DFT results

## C<sub>14</sub>H<sub>12</sub>Cl<sub>3</sub>N<sub>5</sub>Os (C2/c, monoclinic)
r2SCAN+rVV10 results
m*<sub>h</sub> (21° off [10−1]): 6.0 m_0
m*<sub>h</sub> (4° off [101]): 11 m_0
m*<sub>h</sub>,b: 13 m_0

## V2MnFe (Fm-3m)
DFT (r2SCAN) results
interband ε<sub>2</sub> at 3 eV: 18
interband ε<sub>2</sub> at 5 eV: 11

## K2UTe3O12 (R-3m)
DFT (r2SCAN) results
magnetic moment per atom: 0.0 μ_B/atom

## NaUO(PO<sub>4</sub>) (C2/c, monoclinic)
r2SCAN+U shifted to the HSE06 gap results
zero-frequency electronic refractive index: 1.71
optical dielectric constant: 2.92
index of refraction at 589 nm: 1.73
birefringence Δn at long wavelengths: 0.117
optical birefringence at 589 nm: 0.125
Abbe's number: 47

## Sc<sub>6</sub>As<sub>2</sub>Te<sub>3</sub>S (C2/m, monoclinic)
DFT (r2SCAN) results
modulus of the sulfur nuclear quadrupole coupling e²Qq/h: 1.78 MHz
highest nuclear quadrupole resonance frequency of sulfur: 0.917 MHz

## C<sub>20</sub>H<sub>13</sub>IO<sub>2</sub>S (P-1, triclinic)
r2SCAN+rVV10 results
V<sub>zz</sub>(S): -19.6 ×10²¹ V/m²
S quadrupolar asymmetry parameter η<sub>Q</sub>: 0.17
modulus of the sulfur nuclear quadrupole coupling e²Qq/h: 32.8 MHz
highest nuclear quadrupole resonance frequency of sulfur: 16.5 MHz
V<sub>zz</sub>(I): 110 ×10²¹ V/m²
I quadrupolar asymmetry parameter η<sub>Q</sub>: 0.04

## YPdGa5 (P4/mmm)
DFT (r2SCAN) results
450 nm reflectance: 63 %
550 nm reflectance: 64 %
633 nm reflectance: 61 %
650 nm reflectance: 60 %

## La4CNCl2 (P2/m)
DFT (r2SCAN) results
mean Bader effective charge Q<sub>B</sub> of La: 1.43 e
mean Bader effective charge Q<sub>B</sub> of C: -2.09 e
mean Bader effective charge Q<sub>B</sub> of N: -1.86 e
mean Bader effective charge Q<sub>B</sub> of Cl: -0.88 e

## ZnMnSe<sub>2</sub> (R3m, rhombohedral)
DFT (r2SCAN) results
average Bader volume of Zn: 14.9 Å^3
average Bader volume of Mn: 15.1 Å^3
average Bader volume of Se: 32.7 Å^3

## C12H19BO3 (P-1)
r2SCAN+rVV10 results
electron occupation of the 2p subshell per carbon atom: 3.0
carbon 2p band centre (filled states only, valence band top at zero): -4.41 eV
electron occupation of the 1s subshell per hydrogen atom: 0.7
hydrogen 1s band centre (filled states only, valence band top at zero): -5.04 eV
electron occupation of the 2p subshell per boron atom: 1.3
boron 2p band centre (filled states only, valence band top at zero): -5.32 eV

## MgPt2 (Cmcm)
DFT (r2SCAN) results
hyperbolic bandwidth: 0.00 eV
average interband ε₂ between 800 and 2500 nm: 41

## NiCrO<sub>4</sub> (nickel(II) chromate) (C2/m, monoclinic)
r2SCAN+U results
energy above hull (E<sub>hull</sub>): 20 meV atom⁻¹
calculated density: 4.08 g/cc

## BaZnF<sub>4</sub> (barium zinc fluoride) (Pnma, orthorhombic)
DFT (r2SCAN) results
volume per atom: 15 Å³ per atom
expt.: BaZnF4 (Cmc21): volume = 14.83 Å³/atom (150 K, diffraction)

## Nb<sub>14</sub>InSn (Cmmm, orthorhombic)
DFT (r2SCAN) results
Re ε<sub>r</sub> at 633 nm wavelength: -8.8
imaginary relative permittivity (2nk) at 633 nm: 26

## LiCdSbF6 (P312)
hybrid DFT (HSE06) results
computed E<sub>g</sub> (direct): 4.89 eV
computed band gap including spin-orbit coupling: 4.49 eV
computed minimum direct band gap with spin-orbit coupling: 4.70 eV

## Cs2Ti(BO3)2 (R-3m)
DFT (r2SCAN) results
B–O nearest-neighbor distance: 1.38 Å
Ti–O nearest-neighbor distance: 1.97 Å
Cs–O nearest-neighbor distance: 2.94 Å

## rhombohedral Ag3CeI8 (No. 166)
r2SCAN+rVV10 results
mean Bader effective charge Q<sub>B</sub> of Ag: 0.41 e
mean Bader effective charge Q<sub>B</sub> of Ce: 1.85 e
mean Bader effective charge Q<sub>B</sub> of I: -0.39 e

## Cr<sub>2</sub>Ni<sub>5</sub>Ir<sub>2</sub> (P-1, triclinic)
DFT (r2SCAN) results
Ni–Ni nearest-neighbor distance: 2.49 Å
Ni–Ir nearest-neighbor distance: 2.50 Å
Cr–Ir nearest-neighbor distance: 2.53 Å

## TlSr<sub>2</sub>YCu<sub>2</sub>O<sub>7</sub> (Pmm2, orthorhombic)
hybrid DFT (HSE06) results
computed band gap E<sub>g</sub>: 2.2 eV

## RbHgFe<sub>2</sub>I<sub>8</sub> (P1, triclinic)
r2SCAN+U+rVV10 results
Fe–I nearest-neighbor distance: 2.51 Å
Hg–I nearest-neighbor distance: 2.78 Å
Rb–I nearest-neighbor distance: 3.58 Å

## Co<sub>5</sub>Ni<sub>3</sub>Al<sub>18</sub> (Cm, monoclinic)
DFT (r2SCAN) results
46 component of the elastic stiffness tensor in Voigt notation: -8.1 GPa

## Fr<sub>2</sub>SnAs<sub>2</sub>S<sub>6</sub> (P-3m1, trigonal)
r2SCAN+rVV10 results
As–S nearest-neighbor distance: 2.25 Å
Sn–S nearest-neighbor distance: 2.58 Å
Fr–As nearest-neighbor distance: 3.68 Å

## Ti5NbRu6 (Immm)
DFT (r2SCAN) results
ρλ along the worst axis: 19.4 ×10⁻¹⁶ Ω m²

## Zr<sub>5</sub>MnZn<sub>4</sub> (P4/mmm, tetragonal)
DFT (r2SCAN) results
Zr–Zn nearest-neighbor distance: 2.87 Å
Zr–Mn nearest-neighbor distance: 2.89 Å